DFT results

crystal, space group, system, method, remark, result, measured
cubic MoLiCs2F6, Fm-3m, -, PBEsol, -, lowest zone-center optical phonon frequency (negative if imaginary) 44.09 cm^-1, -
tetragonal AlCo2Ge, P4/mmm, -, GAM, -, lowest zone-center optical phonon frequency (negative if imaginary) 162.7 cm^-1, -
orthorhombic Sn2HfGeO8, Cmmm, -, PET-OMAD-S (machine-learned potential), -, "lowest zone-center optical phonon frequency (negative if imaginary) 71.41 cm^-1; average κ_L at 300 K 13.70 W/m-K; κ_l,avg (300 K, no isotope scattering) 13.95 W/m-K", -
Ti2AlC, R3m, -, HSE06, -, electronic density of states near the Fermi level (within about 0.2 eV) 0.236 states/eV per atom; average Fermi velocity 5.691 10⁵ m/s, -
AgCd2AlTe4, I-42m, +3% biaxial strain in the (001) plane, HSE06, -, ε_⊥ (normal to the (001) plane) -4.005 %, -
cubic GaIr2Sc, Fm-3m, "under biaxial strain of +2% in the (110) plane, other dimensions fixed", r2SCAN, without LO-TO splitting, highest phonon wavenumber at q = 0 (without LO–TO splitting) 277 cm^-1, -
rhombohedral ZnHg3CdS5, R3m, at 0.5 GPa, PBEsol, -, mean atomic volume 24 Å³/atom, -
monoclinic chlorine monofluoride, P21/c, at 3 GPa, LDA, -, mean atomic volume 14 Å³/atom, -
rhombohedral ZnSrAsI, R-3m, -, HSE06+D3(BJ), -, "calculated direct gap E_g,dir 1.361 eV", -
cubic CuNiTe, F-43m, at 20 GPa, HSE06, -, calculated E_gap 0.0 eV, -
Mg2NiAg, Fm-3m, -, EAM (force field), -, C11 68.89 GPa; C12 80.09 GPa; C44 48.56 GPa, -
Fe2CoGe, P4/mmm, -, LDA, -, net spin moment 1.3 μ_B/atom, "Fe2CoGe (F-43m): saturation moment per atom = 1.25 μB (polycrystal, 5 K, SQUID magnetometry at 5 T)"
tetragonal LaSb2O4Cl, P4/mmm, -, LDA (VWN), -, "calculated direct gap E_g,dir 1.631 eV", -
monoclinic Sn2Mg2P3As, C2, "under biaxial strain of +2.25% in the (001) plane, other dimensions fixed", SOGGA, -, E_strain 10.16 meV per atom; average in-plane stress (tensile positive) 2.771 GPa, -
triclinic AuLa3S6, P-1, -2.4% (001) biaxial strain, PET-OMat-S (machine-learned potential), -, E_strain 8.988 meV per atom; average in-plane stress (tensile positive) -2.291 GPa, -
cubic SnPd2Hf, Fm-3m, fixed LiPd2Sn cell, HSE06, -, lowest zone-center optical phonon frequency (negative if imaginary) 137.9 cm^-1, -
tetragonal SnInAu2Ba, I-4m2, -, PBEsol, -, C33 86.90 GPa; C44 30.48 GPa; ħω_p (directional average) 4.954 eV; basal-plane Drude plasma energy ħω_p 5.478 eV; free-carrier plasma energy in the c direction 3.688 eV; direction-averaged ρλ 14.93 10⁻¹⁶ Ω m², -
orthorhombic B5N2P2As, Imm2, -, HSE06, -, calculated E_gap 1.7 eV, -
monoclinic InPdPt, C2/m, -, PBEsol, -, lowest zone-center optical phonon frequency (negative if imaginary) 74.09 cm^-1; total EPC strength λ 0.177; electronic mean free path at T = 300 K 18.19 nm, -
rhombohedral LaFClI, R3m, -, rVV10, without LO-TO splitting, highest phonon wavenumber at q = 0 (without LO–TO splitting) 299 cm^-1, -
orthorhombic Li2Cs3I5, Imm2, -, AM05, doubtful: it relaxed to a cell whose proportions differ from the given one's by over 8%, mean atomic volume 43 Å³/atom, -
trigonal Ta2CN, P3m1, -, r2SCAN+rVV10, -, electronic density of states near the Fermi level (within about 0.2 eV) 0.533 states/eV per atom; average Fermi velocity 3.665 10⁵ m/s, -
monoclinic In4Se5S, Cm, "ε_[010] = -2.4%, uniaxial", HSE06+D3(BJ), -, "calculated direct gap E_g,dir 1.369 eV; E_strain 4.351 meV per atom; applied uniaxial stress (σ > 0 for tension) -2.435 GPa", -
hexagonal Al2AuAgO4, P-6m2, "[0001] axis strained by +3%, remaining dimensions unchanged", PBEsol, -, E_strain 13.87 meV per atom; applied uniaxial stress (σ > 0 for tension) 13.26 GPa, -
orthorhombic Mo2RuNb, Imm2, -, HSE06, -, formation energy per atom 0.0 eV atom⁻¹, -
Si2GeSn, P3m1, -, HSE06, -, mean atomic volume 24 Å³/atom, -
CaLaRhPt, Amm2, -, HISS, -, calculated E_gap 0.0 eV, -
BaSrMo2O8, Pm, +1.6% biaxial strain in the (100) plane, DSH, -, "calculated direct gap E_g,dir 7.596 eV", "BaSrMo2O8 (alloy, I41/a): band gap = 4.71 eV (nanostructure, UV-visible absorption)"
trigonal strontium hexafluorozirconate, P312, -, PET-MAD-S 1.6 (machine-learned potential), -, K_0 24 GPa, -
AlB2-type titanium diboride, -, +2.4% (10-10) biaxial strain, HSE06, -, mean atomic volume 9 Å³/atom, unstrained TiB2 (P6/mmm): volume = 8.55 Å³/atom (diffraction)
CaAlGa3O7, P1, +1% uniaxial strain along [010], PBEsol, -, lowest zone-center optical phonon frequency (negative if imaginary) 80.71 cm^-1, -
rhombohedral Al5PSb4, R3m, -, r2SCAN, -, formation energy per atom -0.3 eV atom⁻¹, -